| crystal | space group | system | observed | theory | remark | result |
|---|---|---|---|---|---|---|
| monoclinic HgZn5Se6 | #6 | - | - | DFT (r2SCAN) | - | shortest distance from Hg to its first shell of neighbours 2.628 Å; longest distance from Hg to its first shell of neighbours 2.635 Å |
| ScInS3 | - | isolated sheet | - | hybrid DFT (HSE06) | - | calculated band gap 2.1 eV |
| Ni2In-type rubidium sulfide | - | - | - | DFT (PBEsol) | without LO-TO splitting | highest zone-center phonon 173 cm-1 |
| Hf2ZrNbO8 | P-4m2 | +0.75% uniaxial strain along [110] | - | DFT (r2SCAN) | - | energy relative to the unstrained cell 0.757 meV/atom; uniaxial stress, positive in tension 3.150 GPa |
| orthorhombic ordered Hf0.5Zr0.5O2 | #65 | +3% (001) biaxial strain | - | DFT (PBEsol) | - | lowest optical phonon at the zone centre (negative if imaginary) 110.6 cm⁻¹; mean electronic relative permittivity 4.895; long-wavelength refractive index (mean over directions) 2.212 |
| tetragonal CoFe2Ni | #99 | - | - | DFT (PBEsol) | - | density of states within about 0.2 eV of the Fermi level 1.047 states/eV per atom; mean Fermi velocity 2.649 10⁵ m/s; spin polarisation near the Fermi level -56.93 %; largest spin moment on one atom 2.515 μB |
| InGaPSb | Pmm2 | - | - | LAK | doubtful: the gap is so narrow that the bands may be crossed or inverted | calculated band gap 0.1 eV |
| Nb4SiS4 | - | isolated sheet | - | LAK | - | calculated band gap 0.0 eV |
| hexagonal TaCu | #187 | - | - | DFT (PBEsol) | - | volume 15 Å³/atom |
| rhombohedral ordered Ba0.5Ca0.5F2 | #166 | - | - | AM05 | - | calculated smallest direct gap 6.624 eV |
| trigonal ordered WSe0.25Te1.75 | #156 | - | - | rev-vdW-DF2 | - | volume 25 Å³/atom |
| cubic ordered Sn0.875Si0.125 | #215 | - | - | PET-MAD-S 1.6 (machine-learned potential) | - | shear modulus (Hill average) 20.10 GPa; Young's modulus (Hill average) 52.08 GPa; elastic constant C11 60.42 GPa; elastic constant C12 33.37 GPa; elastic constant C44 26.22 GPa; Poisson's ratio (Hill average) 0.295 |
| tetragonal Ba2TiSnO6 | #123 | +2.4% strain along [001], no Poisson relaxation | - | PET-MAD-S 1.6 (machine-learned potential) | - | energy relative to the unstrained cell 6.534 meV/atom; uniaxial stress, positive in tension 6.206 GPa |
| monoclinic HfZr5N6 | #8 | - | - | DFT (PBE) | doubtful: it includes the strain energy of another functional's geometry | formation energy -1.7 eV/atom |
| NiSi | Pmmn | +1.2% biaxial strain in the (100) plane | - | DFT (PBEsol) | - | lowest optical phonon at the zone centre (negative if imaginary) 174.7 cm⁻¹ |
| W4Mo | R-3m | -1% biaxial strain in the (0001) plane | - | DFT (PBEsol) | - | volume 15 Å³/atom |
| rhombohedral ordered NiGe0.25Si0.75 | #146 | -2.25% (10-10) biaxial strain | - | DFT (PBE) | - | volume 12 Å³/atom |
| elpasolite Cs2NaBiBr6 | - | - | - | DFT (PBEsol) | - | hole mass (harmonic mean over directions) 1.854 m_e |
| iron(II) iodide | - | isolated sheet | - | DFT (r2SCAN) | - | work function 5.1 eV |
| tetragonal RuCoPtNi | #99 | - | - | DFT (PBE) | doubtful | magnetic moment 0.0 μB/atom |
| monoclinic Ga3As2Sb | #8 | - | - | DFT (LDA) | - | volume 24 Å³/atom |
| BiF3 | Fm-3m | started as Fm-3m | - | DFT (LDA) | - | calculated band gap 4.1 eV |
| W2GeSi3 | Cmmm | -3% uniaxial strain along [100] | - | DFT (PBEsol) | - | lattice constant a 6.265 Å; lattice constant b 15.88 Å; lattice constant c 3.256 Å; density 10.75 g/cm³; mean distance to the nearest neighbour 2.607 Å; shortest distance from W to its first shell of neighbours 2.591 Å |
| ZrO2 | P42/nmc | - | density 6.1 g/cm³ (tetragonal), a = 3.599, c = 5.159 Å (powder X-ray diffraction) | DFT (LDA) | - | density 6.303 g/cm³; mean distance to the nearest neighbour 2.075 Å; lattice constant a 3.563 Å; mean distance from the Zr site to its 4 nearest neighbours 2.075 Å |